First-principles data

According to r2SCAN+U, MnHgAs4O12 (P-31m) has a volume of 11.0 Å³ per atom.
At the r2SCAN level, Sc2Sr3O5Cl2 (I4/mmm) shows a volume of 16.6 Å³ per atom.
At the r2SCAN level, NiRe7Si8 (R3) shows a volume of 13.3 Å³ per atom.
At the r2SCAN level, TlRu2As2 (I4/mmm) shows a volume of 22.0 Å³ per atom.
At the r2SCAN level, Zn2CdMgTe4 (I-42m) shows a volume of 31.6 Å³ per atom.
According to r2SCAN, zinc orthoborate (R3c) has a volume of 10.5 Å³ per atom. In experiments on Zn3(BO3)2 (Cc), the volume is 11.16 Å³/atom (diffraction).
According to PBEsol, HfScN2 (R-3m) has a volume of 11.2 Å³ per atom.
At the r2SCAN level, Nb4Ti2CaN10 (P21/m) shows a volume of 12.0 Å³ per atom.
At the r2SCAN+rVV10 level, tantalum ditelluride (P-3) (no spin) shows a volume of 27.4 Å³ per atom. Measurements on TaTe2 (C2/m) find a volume of 26.32 Å³/atom (diffraction).
According to HSEsol, In8Ag8SbTe7S7I (P1) has a volume of 28.8 Å³ per atom.
At the r2SCAN+D4 level, Rh2Pt2La7KTe6 (P-3m1) shows a volume of 30.8 Å³ per atom.
According to r2SCAN+rVV10, Al4ScTlCSe6 (F-43m) has a volume of 22.7 Å³ per atom.
According to r2SCAN+rVV10, In5N4 (R3m) has a volume of 16.8 Å³ per atom.
At the r2SCAN level, Mg3Ga8Al2Sn3P16 (P-42c) shows a volume of 22.0 Å³ per atom.
According to r2SCAN+rVV10, copper indium diselenide (P-4m2) has a volume of 24.2 Å³ per atom. Measurements on CuInSe2 (I-42d) find a volume of 24.29 Å³/atom (diffraction).
According to r2SCAN+rVV10, HfCs2S3 (Cmcm) has a volume of 32.8 Å³ per atom.